PBEsol predicts that rock-salt zirconium carbide (space group Fm$\bar{3}$m) (pressurized to 4 GPa) has a volume per atom of 12.5 Å3/atom. In experiments on ZrC (Fm-3m) at ambient pressure, the volume is 12.98 Å³/atom (298 K, diffraction). PET-MAD-S 1.6 (machine-learned potential) predicts that GaAs (gallium arsenide) has a volume per atom of 22.8 Å3/atom. When GaAs (F-43m) is measured, the volume is 22.59 Å³/atom (diffraction).